First-principles data

Crystal, Space group, Case, Theory, Remark, Result, experiment
monoclinic Ni3Te2Se4, C2/m, "(110)-oriented surface, 3.6 Å film", DFT-LDA, doubtful: it includes the strain energy of another functional's geometry, surface energy γ 0.8 J/m², -
hexagonal Ni3GaTe2, P63/mmc, "two-dimensional structure, 1 layer", r²SCAN+rVV10, -, formation energy -0.2 eV/atom, -
monoclinic WMo2S4Te2, Cm, -, rVV10, -, computed band gap Eg 0.7 eV, -
Li2SrPH, Cmcm, -, vdW-DF-cx, -, computed band gap Eg 1.4 eV, -
Li2O, Pnma, "Re substituting for Li (3-fold site), 3.12% Re", DFT (r2SCAN), -, unit-cell parameter a 5.080 Å; b-axis lattice constant 3.152 Å; c-axis lattice parameter 5.849 Å; average bond length at the dopant site (3 nearest neighbors) 2.302 Å; ΔV_atom/V_atom 3.130 %, -
BaMgAuGa2, Imm2, -, PET-OMAD-S (machine-learned potential), -, lowest optical-branch frequency at the BZ center (negative for an imaginary mode) 65.84 cm-1, -
rhombohedral PtAgF6, R-3, "neutral platinum-on-silver antisite defect (Pt_Ag), 32-atom cell", DFT (PBEsol), -, density of electronic states g(E) within roughly 0.4 eV on either side of the Fermi level 0.652 states/eV per atom, -
MoGeO4, I41md, "neutral Mo vacancy, 24-atom cell, from the pure elements", DFT (r2SCAN), -, ΔEf 5.1 eV, -
Ni4Au2Sn7, -, "film with its surfaces parallel to the (001) planes, about 8 Å thick (on the ordered crystal's own axes)", DFT (PBEsol), -, work function Φ 4.7 eV, -
PbCo2F6, P-31m, "neutral O interstitial, 27-atom cell", DFT (PBEsol), -, net spin magnetization integrated over the cell 20 μB; largest atomic spin magnetic moment 2.664 μB, -
In6Ga2N5As3, P3m1, "neutral O interstitial, 48-atom cell", BEEF-vdW, "doubtful: the cells may differ in a second way, such as a distortion that only some of them made, so their differences needn't come from the stated change", density of electronic states g(E) within roughly 0.4 eV on either side of the Fermi level 0.117 states/eV per atom, -
monoclinic Ag2F5, C2/c, "(110)-oriented surface, 9.6 Å film", rev-vdW-DF2, -, density of electronic states g(E) within roughly 0.2 eV on either side of the Fermi level 0.272 states/eV per atom, -
monoclinic Zn3SiGe2P6, C2, -, r²SCAN-L, -, directional harmonic mean hole mass ⟨1/mh*⟩⁻¹ 0.237 mₑ, -
NpO2F2, R-3m, "sheet, 2 layers", hybrid DFT (HSE06), -, VBM depth below vacuum 9.6 eV, -
orthorhombic BaSr3Ca4Bi4S2, Amm2, -, DFT (PBEsol), -, electron effective mass m* 0.21 mₑ, -
trigonal HfTiN, P3m1, "(11-20)-oriented surface, 15.5 Å film", DFT (r2SCAN), -, density of electronic states g(E) within roughly 0.2 eV on either side of the Fermi level 0.718 states/eV per atom, -
PdAu2Sn4, C2/m, "(110) surface, 11.7 Å film", DFT (r2SCAN), -, average nearest-neighbour interatomic distance 2.703 Å; vertical distance between the film's topmost and bottommost nuclei 10.61 Å; smallest interatomic separation 2.672 Å, -
tetragonal Sr2Cu4GeAs3, P-4m2, "neutral missing arsenic atom (v_As) (5-fold site), 30-atom cell, from the pure elements", DFT (r2SCAN), -, ΔEf 3.0 eV, -
monoclinic TiMo2S3Se3, Cm, -, r²SCAN+D3(BJ), -, cell volume per atom 19 Å^3/atom, -
hexagonal Hf3RhCo2Al3, P-62m, "(10-10)-oriented surface, 11.9 Å film", hybrid DFT (HSE06), -, work function Φ 4.0 eV, -
trigonal CsTlTe, P3m1, -, DFT-LDA, -, electron effective mass m* 1.07 mₑ, -
epsilon-MoO3, -, -, HSE12s, -, computed largest Eg near the Fermi energy 3.445 eV; computed HOMO-LUMO gap 3.445 eV, "MoO3 (orthorhombic layered, Pnma): band gap 3.0 eV"
orthorhombic Rb2Cu2TiTe4, C222, -, hybrid DFT (HSE06), -, unit-cell parameter a 6.205 Å; b-axis lattice constant 14.78 Å; c-axis lattice parameter 6.200 Å, -
LaCo2Ga5, Immm, "(010) surface, 6.8 Å film", HSE03, doubtful: it includes the strain energy of another functional's geometry, surface energy γ 1.3 J/m², -